First-principles data

## NbAs2 (C2/m)
rVV10 results
remark: doubtful: it includes the strain energy of another functional's geometry
formation energy per atom: -0.42 eV/atom

## L10 NiPt
PBEsol+DMFT results
largest long-lived d-shell local moment in the paramagnetic state: 0.302 μ_B
largest unscreened (instantaneous) d-shell local moment: 1.061 μ_B
m*/m_band: 1.599

## delafossite silver aluminium oxide (R-3m)
HSE06 results
mean atomic volume: 11.0 Å3/atom
measured: AgAlO2 (P63/mmc): volume = 11.09 Å³/atom (diffraction)

## PdPbS (Pca21)
rMS-RPBEl results
DOS near EF (about ±0.4 eV): 0.263 states/eV per atom